Simulation summary

Cs₃Ac₂PaTe₆ [C2/m] was studied in r2SCAN+rVV10, where its volume per atom equals 43.9 Å³ per atom. Within DFT (r2SCAN), LaAuGe [P6̄m2] is found to have a volume per atom of 24.1 Å³ per atom. Measurements on LaAuGe (P63mc) find a volume of 23.45 Å³/atom (diffraction). Within DFT (r2SCAN), Sr₅Cd₄In [P4/mmm] is found to have a volume per atom of 33.1 Å³ per atom. Within r2SCAN+rVV10, K₂CoTiS₄ [Fddd] is found to have a volume per atom of 25.4 Å³ per atom. Within r2SCAN+rVV10, Sr₂PaScBi₄ [P2/m] is found to have a volume per atom of 33.6 Å³ per atom. Mn3Co4Ge6 [Cmm2] was studied in DFT (r2SCAN), where its volume per atom equals 13.3 Å³ per atom. CaFeInO₄ [Cmcm] was studied in r2SCAN+U, where its volume per atom equals 14.0 Å³ per atom. Ta2Co2Rh [P4/mbm] was studied in DFT (r2SCAN), where its volume per atom equals 13.9 Å³ per atom. Sc₆Co₂Si [Immm] was studied in DFT (r2SCAN), where its volume per atom equals 19.0 Å³ per atom. K₄LiPa₃Te₈ [R3̄m] was studied in r2SCAN+rVV10, where its volume per atom equals 35.4 Å³ per atom. Within r2SCAN+rVV10, BaAgS₂ [P4/mmm] is found to have a volume per atom of 25.7 Å³ per atom. Within r2SCAN+U, CaCoGeO₄ [Pnma] is found to have a volume per atom of 12.9 Å³ per atom. Ba₂Zn₅Sn [Cmcm] was studied in DFT (r2SCAN), where its volume per atom equals 24.9 Å³ per atom. Sc8TiGa2 [C2/m] was studied in DFT (r2SCAN), where its volume per atom equals 21.9 Å³ per atom. Tl₃Np₃TiS₈ [R3̄m] was studied in r2SCAN+rVV10, where its volume per atom equals 27.0 Å³ per atom. Within DFT (r2SCAN), Tm₆IO₁₂ [R3̄] is found to have a volume per atom of 13.1 Å³ per atom. RbFeCrS₃ [P2₁/m] was studied in DFT (r2SCAN), where its volume per atom equals 22.0 Å³ per atom. Within r2SCAN+rVV10, BiIn₂GaI₆ [R3] is found to have a volume per atom of 42.7 Å³ per atom. Within DFT (r2SCAN), Y₂IrAuGa₄ [Amm2] is found to have a volume per atom of 18.6 Å³ per atom. CsKMoSe4 [P21/m] was studied in r2SCAN+rVV10, where its volume per atom equals 33.2 Å³ per atom. Ti₃Mn₂ [P4/mmm] was studied in DFT (r2SCAN), where its volume per atom equals 14.4 Å³ per atom. Ba₂FeWO₆ [R3̄m] was studied in r2SCAN+U, where its volume per atom equals 14.0 Å³ per atom. In experiments on Ba2FeWO6 (I4/mmm), the volume is 13.38 Å³/atom (diffraction). Mg₂Rh₅B₄ [Fmmm] was studied in DFT (r2SCAN), where its volume per atom equals 12.8 Å³ per atom. Within DFT (r2SCAN), BaIr₂Sn₂ [P4/nmm] is found to have a volume per atom of 23.3 Å³ per atom. FrGeAt₃ [R3m] was studied in r2SCAN+rVV10, where its volume per atom equals 45.6 Å³ per atom. Within DFT (r2SCAN), Hf₂Zr₁₃ [P1̄] is found to have a volume per atom of 23.2 Å³ per atom. CsCdIn₂Cl₅ [I4/mcm] was studied in r2SCAN+rVV10, where its volume per atom equals 29.5 Å³ per atom. Ca₂Ir₃Zn [R3̄m] was studied in DFT (r2SCAN), where its volume per atom equals 17.8 Å³ per atom. Li₄CoCrO₆ [C2] was studied in r2SCAN+U, where its volume per atom equals 8.2 Å³ per atom. Within DFT (r2SCAN), Bi₄ZnO₉ [P2/c] is found to have a volume per atom of 14.4 Å³ per atom. Within DFT (r2SCAN), Sr2UO2N2 [I4/mmm] is found to have a volume per atom of 16.6 Å³ per atom. Within DFT (r2SCAN), Ta₅W₄Cu [P4/mmm] is found to have a volume per atom of 16.5 Å³ per atom.